Q: What does r2SCAN give for chalcopyrite copper gallium diselenide (I-42d)?
A: The V/N is 22 Å3/atom.
Measurements on it find a volume of 21.76 Å³/atom (293 K, diffraction).

Task: estimate the r2SCAN+U result for pyrochlore-type lead titanate.
Answer: V/N 14 Å3/atom
As measured, PbTiO3 (P4mm) has a volume of 12.62 Å³/atom (298 K, diffraction).

Task: estimate the r2SCAN result for PaAgKAsSe2 (Cmcm).
Answer: V/N 27 Å3/atom

Q: What does r2SCAN give for Ni7Sc2 (R-3m)?
A: The V/N is 13 Å3/atom.

Task: estimate the r2SCAN result for Al12Si (Im-3).
Answer: V/N 17 Å3/atom

Q: What does r2SCAN give for PtCaSi (P2_13)?
A: The V/N is 21 Å3/atom.

Q: What does r2SCAN give for W8HgSr15O40 (P1)?
A: The V/N is 14 Å3/atom.

Q: What does r2SCAN+rVV10 give for Zn4Ca4As2Te3Se2 (P-3m1)?
A: The V/N is 26 Å3/atom.

Task: estimate the r2SCAN result for GaNi3Si5 (P3m1).
Answer: V/N 13 Å3/atom

Task: estimate the r2SCAN result for La4Tl2O4Te3 (I4/mmm).
Answer: V/N 25 Å3/atom

Q: What does r2SCAN+rVV10 give for In4SbTe3 (Pm-3m)?
A: The V/N is 29 Å3/atom.

Q: What does r2SCAN give for Gd8Si4O19 (P1)?
A: The V/N is 13 Å3/atom.